| Crystal | Symmetry | System | Method | Remark | Result | measured |
|---|---|---|---|---|---|---|
| Ba<sub>3</sub>SiO<sub>5</sub> (tribarium silicate) | I4/mcm | - | DFT-LDA | - | theoretical VBM–CBM gap 3.45 eV | - |
| V<sub>2</sub>HfTiN<sub>4</sub> | P3m1 | - | DFT (PBEsol) | - | elastic stiffness coefficient c<sub>33</sub> 538.7 GPa; elastic stiffness coefficient c<sub>44</sub> 112.0 GPa; ν<sub>H</sub> 0.368 | - |
| PbNi<sub>2</sub>Ti | Fm-3m | on the lattice of TiNi2Sn | r²SCAN+rVV10 | - | magnetic moment per atom 0.00 μB per atom | - |
| ScKF4 | P4/mmm | - | DFT (PBEsol) | - | VRH shear modulus G 38.24 GPa; Hill-averaged Young's modulus 98.91 GPa; elastic stiffness coefficient c<sub>11</sub> 158.3 GPa; elastic stiffness coefficient c<sub>12</sub> 74.35 GPa; elastic stiffness coefficient c<sub>13</sub> 31.93 GPa | - |
| hexagonal yttrium oxide | P-3m1 | +2.25% uniaxial strain along [1-100] | r2SCAN meta-GGA | without LO-TO splitting | highest phonon wavenumber at q = 0 (without LO–TO splitting) 508 cm-1 | unstrained Y2O3 (Ia-3): highest zone-centre phonon 592 cm⁻¹ (powder, Raman) |
| AgSbSe | Pnma | - | HSE03 | - | theoretical direct band gap 0.475 eV | - |
| Ga<sub>4</sub>SrO<sub>7</sub> | C2/c | +1.6% uniaxial strain along [001], other dimensions held | N12-SX | - | theoretical VBM–CBM gap 4.58 eV | - |
| W<sub>2</sub>NbS<sub>4</sub>Te<sub>2</sub> | Cm | at 4.5 GPa | optB88-vdW | - | near-Fermi-level density of states (DOS, window half-width ≈ 0.2 eV) 0.427 states/eV per atom | - |
| Zn4Cd2Te5Se | Cm | - | BLYP | - | average electron effective mass 0.07 m_0 | - |
| Ca<sub>4</sub>LiB<sub>3</sub>N<sub>6</sub> | Im-3m | - | BEEF-vdW | - | theoretical VBM–CBM gap 2.37 eV | - |
| BaCsAs | P4/nmm | - | PET-OMat-S+D3(BJ) (machine-learned potential) | without LO-TO splitting | highest phonon wavenumber at q = 0 (without LO–TO splitting) 118 cm-1 | - |
| MnTa | Pm-3m | - | DFT-LDA | - | V/N 13.5 Å3/atom | - |
| MgRh2In | Fm-3m | - | r²SCAN+SOC | - | near-Fermi-level density of states (DOS, window half-width ≈ 0.2 eV) 0.319 states/eV per atom; mean Fermi velocity ⟨v<sub>F</sub>⟩ 7.244 10⁵ m/s | - |
| VCuRh<sub>2</sub> | Fm-3m | - | r2SCAN meta-GGA | doubtful: the average over energy may be far from the value at the Fermi level itself, and can even change the other way | near-Fermi-level density of states (DOS, window half-width ≈ 0.2 eV) 0.361 states/eV per atom | - |
| AlGa<sub>2</sub>YN<sub>4</sub> | Pm | - | DFT (PBEsol) | - | average electron effective mass 0.19 m_0 | - |
| Sc2InYN4 | R3m | - | DFT (PBEsol) | - | average electron effective mass 0.40 m_0 | - |
| CuCl<sub>3</sub> | C2/m | - | PBEsol+D3(BJ) | - | maximum local spin moment 0.649 Bohr magnetons | - |
| PbP | C2/m | - | r²SCAN+rVV10 | - | lowest zone-centre optic mode frequency (negative when imaginary) -51.03 cm-1 | - |
| MnTi<sub>3</sub>Ta<sub>2</sub> | R-3m | - | DFT (PBEsol) | - | compression modulus 173 GPa | - |
| CoLa<sub>2</sub>Ge | R3m | - | DFT (PBEsol) | doubtful: the cell is unstable against strain in DFT | elastic stiffness coefficient c<sub>11</sub> 37.17 GPa; elastic stiffness coefficient c<sub>12</sub> 59.93 GPa; elastic stiffness coefficient c<sub>13</sub> 9.10 GPa; elastic stiffness coefficient c<sub>33</sub> 32.96 GPa; elastic stiffness coefficient c<sub>44</sub> 3.83 GPa | - |
| Pt3Al | Pm-3m | +1.6% biaxial strain in the (110) plane, other dimensions held | r2SCAN meta-GGA | - | near-Fermi-level density of states (DOS, window half-width ≈ 0.2 eV) 0.682 states/eV per atom; mean Fermi velocity ⟨v<sub>F</sub>⟩ 3.934 10⁵ m/s; ΔE vs. the undeformed cell 12.70 meV per atom; average in-plane normal stress (+ tensile, − compressive) 8.264 GPa | - |
| Rb<sub>4</sub>OSe | P4/mmm | - | r²SCAN+D4 | - | average electron effective mass 0.36 m_0 | - |
| B4 magnesium selenide | - | - | HSE12 | - | theoretical direct band gap 3.979 eV | MgSe (zincblende, F-43m): band gap 4.0 eV |
| GaIn<sub>3</sub>P<sub>3</sub>As | Cm | -1.2% biaxial strain in the (001) plane | HSE06 hybrid DFT | - | a-axis length 13.53 Å; lattice parameter b 4.078 Å; unit cell dimension c 7.225 Å; ρ 4.913 g cm⁻³; mean nearest-neighbour distance 2.468 Å; min. In–1NN distance 2.521 Å | - |
| Bi<sub>2</sub>S<sub>3</sub> (bismuth sulfide) | R-3c | - | optPBE-vdW | - | V/N 28.5 Å3/atom | Bi2S3 (Pnma): volume 24.91 Å³/atom (diffraction) |
| RbMgTlF4 | I4mm | -2.4% biaxial strain in the (001) plane | r2SCAN meta-GGA | without LO-TO splitting | highest phonon wavenumber at q = 0 (without LO–TO splitting) 517 cm-1 | - |
| AuSI | P-1 | - | rVV10 | doubtful: it relaxed to a cell whose proportions differ from the given one's by over 8% | V/N 29.1 Å3/atom | - |
| Al4P3As | R-3m | - | r2SCAN meta-GGA | - | lowest zone-centre optic mode frequency (negative when imaginary) 86.18 cm-1 | - |
| Mg3Ir2Ag | P4/mmm | - | SevenNet-l3i5 (machine-learned potential) | - | VRH shear modulus G 28.37 GPa; Hill-averaged Young's modulus 77.69 GPa; elastic stiffness coefficient c<sub>11</sub> 126.5 GPa; elastic stiffness coefficient c<sub>12</sub> 110.4 GPa; elastic stiffness coefficient c<sub>13</sub> 86.78 GPa; elastic stiffness coefficient c<sub>33</sub> 98.98 GPa | - |
| Mo<sub>2</sub>Hf<sub>3</sub>TiC<sub>3</sub> | P3m1 | - | DFT-LDA | doubtful: it includes the strain energy of another functional's geometry | formation enthalpy -0.53 eV/atom | - |
| Ga7P5As2 | R3m | - | DFT (PBEsol) | - | theoretical VBM–CBM gap 1.07 eV | - |
| stannite HgCu<sub>2</sub>SiTe<sub>4</sub> | - | - | r2SCAN meta-GGA | - | V/N 28.0 Å3/atom | - |